hybrid DFT (HSE06) run on TaAs2 (C2/m), (110) surface, 9.5 Å film finished: vacuum work function = 5.13 eV
DFT (r2SCAN) run on white tin (tin) finished: electronic density of states near the Fermi level (within about 0.2 eV) = 0.459 states/eV per atom, ⟨v_F⟩ = 13.09 10⁵ m/s
DFT (PBE) run on titanium palladium silicide TiPdSi2 (No. 11), (0 1 0) facet, slab thickness = 3.5 Å finished: electronic density of states near the Fermi level (within about 0.2 eV) = 0.768 states/eV per atom
DFT (r2SCAN) run on NiAl7 intermetallic (No. 12), neutral interstitial carbon atom, supercell size: 32 atoms, reference: pure elements (remark: doubtful: it includes the strain energy of another functional's geometry) finished: E_form = 1.27 eV
hybrid DFT (HSE06) run on BN (boron nitride) (No. 187), 2D sheet, number of layers: 1 finished: calculated direct gap E_g,dir = 6.105 eV [observed: BN (hexagonal (layered), P63/mmc): smallest direct gap 6.42 eV (film, 300 K, photocurrent excitation spectroscopy)]
DFT (PBEsol) run on HfTa4C5 (tetratantalum hafnium pentacarbide) (No. 12), (1 0 0) facet, slab thickness = 13.7 Å finished: surface formation energy = 3.90 J/m2
DFT (PBE) run on indium aluminum phosphide InAl3P4 (No. 156), (11-20) facet, slab thickness = 4.0 Å finished: calculated energy gap = 2.15 eV
DFT (r2SCAN) run on hafnium titanium selenide HfTiSe4 (No. 164), antimony on the titanium site, 1/4 substitution (remark: doubtful: it includes the strain energy of another functional's geometry) finished: energy of substitution = 3.22 eV
DFT (r2SCAN) run on fcc lanthanum (No. 225) finished: bulk elastic modulus = 22 GPa [observed: bulk modulus 24.8 GPa (fcc)]
DFT (PBEsol) run on Li2Fe2PAs (P4mm) finished: bulk elastic modulus = 77 GPa
HSE06@PBE run on wurtzite zinc selenide (No. 186) finished: calculated energy gap = 2.41 eV [observed: band gap 2.8 eV (wurtzite, 0 K, direct)]
DFT (PBE) run on RuCoGeSi (P21), (100) surface, 9.3 Å film finished: vacuum work function = 4.43 eV
non-SCC DFTB (tight binding) run on α-cristobalite silica(1 0 0) (No. 92), slab thickness = 4.9 Å finished: surface formation energy = 0.88 J/m2 [observed: SiO2 (amorphous): mean surface energy 0.259 J/m² (296 K, surface in air, HF solution calorimetry)]
PET-MAD-S 1.6 (machine-learned potential) run on AuCuAl2 intermetallic (No. 11), (0 0 1) facet, slab thickness = 6.3 Å finished: surface formation energy = 1.42 J/m2
WC run on hexagonal-diamond germanium(10-10) (No. 194), H-capped slab of thickness 10.4 Å finished: CBM depth below vacuum = 3.40 eV
DFT (LDA) run on RbC8 (P6/mmm), (10-10) surface, 12.8 Å film finished: mean nearest-neighbour distance = 1.593 Å, extent of the slab's atomic coordinates along the surface normal = 13.51 Å, shortest interatomic distance = 1.418 Å
hybrid DFT (HSE06) run on scandium aluminum nitride ScAlN2 (No. 156), (11-20) facet, slab thickness = 10.0 Å finished: CBM depth below vacuum = 1.77 eV
DFT (PBEsol) run on gallium aluminum arsenide Ga3AlAs4 (No. 160), (11-20) facet, slab thickness = 6.0 Å finished: mean nearest-neighbour distance = 2.442 Å, extent of the slab's atomic coordinates along the surface normal = 4.485 Å, shortest interatomic distance = 2.426 Å
EAM (force field) run on FePtPd2Ni2 intermetallic (No. 5) finished: lowest Γ-point phonon frequency excluding acoustic modes (imaginary reported as negative) = 83.96 cm^-1
PW91 run on In2GaSe4, neutral Se vacancy (next to 1 Ga) in a sheet, 28-atom cell finished: electronic density of states near the Fermi level (within about 0.4 eV) = 0.197 states/eV per atom
DFT (PBE) run on yttrium scandium aluminum nitride YSc2Al3N6 (No. 8) finished: mean electronic dielectric constant ε_∞ = 7.925, mean long-wavelength refractive index = 2.815
DFT (r2SCAN) run on Si3CGe2 (No. 8) finished: electronic density of states near the Fermi level (within about 0.4 eV) = 0.090 states/eV per atom
DFT (r2SCAN) run on rhodochrosite (manganese carbonate) (No. 167), neutral oxygen self-interstitial, supercell size: 40 atoms finished: M_tot per cell = 0.000 μ_B, maximum local spin moment = 4.241 μ_B
HSE06@PBE run on GeSi2N4(0 1 0) (No. 11), slab thickness = 5.9 Å finished: ionization energy = 7.05 eV
HSE06@PBE run on CdS (cadmium sulfide) (No. 194), (10-10) facet, slab thickness = 9.9 Å finished: ionization energy = 6.24 eV [observed: CdS (P63mc): ionisation energy 7.21 eV]
PET-OMAD-S (machine-learned potential) run on B3C6PN2 (No. 1) finished: isotropic shear modulus μ (Hill approximation) = 331.3 GPa, Young's modulus (Voigt–Reuss–Hill average) = 740.5 GPa, highest zone-center phonon frequency of the computed cell = 1165 cm^-1, E_mix (ref. BC2N and BC2P, both Pmm2) = 109.5 meV per atom
DFT (PBEsol) run on C11b NbSi2 (I4/mmm) finished: electronic density of states near the Fermi level (within about 0.2 eV) = 0.315 states/eV per atom, ⟨v_F⟩ = 6.680 10⁵ m/s
HSEsol run on zinc-blende SiGe (F-43m) finished: calculated largest gap near E_F = 1.111 eV, calculated HOMO-LUMO gap = 1.111 eV [observed: Si0.5Ge0.5 (alloy, amorphous): optical gap 1.45 eV (film, hydrogenated a-Si,Ge:H, about 50 at.% Ge, glow discharge, Tauc plot)]
DFT (r2SCAN) run on MgYGa intermetallic (No. 189), (10-10) facet, slab thickness = 12.3 Å finished: electronic density of states near the Fermi level (within about 0.2 eV) = 0.624 states/eV per atom
DFT (LDA) run on TiSnSe4 (P2/m), Ga substituting for Sn, 1 in 4 finished: energy of substitution = 0.08 eV
vdW-DF-cx run on sanmartinite (zinc tungstate), (0 1 0) facet, slab thickness = 17.5 Å finished: ionization energy = 7.18 eV
DFT (PBE) run on NbO (niobium monoxide) (No. 221) finished: electronic density of states near the Fermi level (within about 0.2 eV) = 0.378 states/eV per atom